Computed values

crystal  space group  case  experimental value  method  remark  result
CdZn2PSb  P4mm, tetragonal  -  -  GGA-PBE  -  density of states within about 0.2 eV of the Fermi level 0.365 states/eV per atom
Hf2ZrTi2N5  Imm2, orthorhombic  -  -  r²SCAN  -  density of states within about 0.2 eV of the Fermi level 0.381 states/eV per atom
ScTaPd6  P4/mmm  +3% uniaxial strain along [110]  -  GGA-PBE  doubtful  density of states within about 0.2 eV of the Fermi level 0.254 states/eV per atom
bcc Nb  -  -  plasma energy = 7.21 eV (from infrared Drude fit, optical), product of resistivity and mean free path = 3.7 10⁻¹⁶ Ω m² (the empirical constant of Goodman and Kuhn)  SCAN  -  density of states within about 0.2 eV of the Fermi level 1.487 states/eV per atom; mean Fermi velocity 5.730 10⁵ m/s; Drude plasma energy (mean over directions) 9.233 eV; resistivity times mean free path, ρλ (mean over directions) 3.968 10⁻¹⁶ Ω m²
LiIn3  Pm-3m, cubic  -  -  LDA  -  density of states within about 0.2 eV of the Fermi level 0.399 states/eV per atom
BaYMn2O5  P4/mmm  -  BaYMn2O5 (P4/nmm): ordered moment = 2.91 μB (for Mn, powder neutron diffraction)  r²SCAN  not the ground state  density of states within about 0.2 eV of the Fermi level 0.149 states/eV per atom; spin polarisation near the Fermi level 38.26 %; largest spin moment on one atom 3.925 μB
CaGa2Al2  Imm2, orthorhombic  on the lattice of SrGa2Al2  -  GGA-PBE  -  density of states within about 0.2 eV of the Fermi level 0.251 states/eV per atom
δ-WN  -  -  -  r2SCAN+SOC  -  density of states within about 0.2 eV of the Fermi level 0.517 states/eV per atom
MoPI  P-6m2, hexagonal  at 6 GPa  -  PBE+D3(BJ)  -  density of states within about 0.2 eV of the Fermi level 0.566 states/eV per atom
Pd2Ni3  R-3m, rhombohedral  -  -  GGA-PBE  -  density of states within about 0.2 eV of the Fermi level 1.663 states/eV per atom; spin polarisation near the Fermi level -76.87 %; largest spin moment on one atom 0.777 μB
In2GaSe2S2  P3m1  at 4 GPa  -  optB88-vdW  -  density of states within about 0.2 eV of the Fermi level 0.451 states/eV per atom
Zr6BSnSi  P-6, hexagonal  -  -  r²SCAN  -  density of states within about 0.2 eV of the Fermi level 0.604 states/eV per atom